Simulation summary

[DD-RSH-CAM] BaGe₂O₅ (C2/c): theoretical band gap Eg = 5.71 eV
[SCAN0] Ba3Sc4O9 (R-3m): theoretical band gap Eg = 6.01 eV
[HSE06] BaIn₂ (Imma), under biaxial strain of -0.75% in the (001) plane: theoretical band gap Eg = 0.00 eV
[GW (G₀W₀@r2SCAN)] ordered Cd₀.₂Zn₀.₈Te (Imm2): theoretical band gap Eg = 2.19 eV
[r2SCAN] B1 YN, shear strain of +3.6% between the [001] and [110] directions: theoretical band gap Eg = 0.49 eV [expt.: unstrained YN (Fm-3m): band gap 1.5 eV]
[GW (G₀W₀@r2SCAN)] monoclinic YNbO₄: theoretical band gap Eg = 5.45 eV [expt.: band gap 4.4 eV (transmittance)]
[HSE12s] double perovskite Ba₂MnWO₆ (remark: not the ground state): theoretical band gap Eg = 3.21 eV
[r2SCAN+SOC] BeCdGe₂P₄ (I4̄): theoretical band gap Eg = 1.22 eV
[HSE06] Zr4CuSnC2 (P-6m2): theoretical band gap Eg = 0.00 eV
[evGW0@r2SCAN] CdCN₂ (R3̄m), under biaxial strain of -0.5% in the (0001) plane: theoretical band gap Eg = 4.12 eV
[PBEsol] hexagonal LiO (P6₃/mmc), -1.5% uniaxial strain parallel to [112̄0]: theoretical band gap Eg = 2.07 eV [expt.: unstrained LiO (P63/mmc): optical gap 3.0 eV (powder, 295 K, UV/Vis diffuse reflectance)]
[GW (G₀W₀@HSE06)] NaTe (R3m): theoretical band gap Eg = 1.75 eV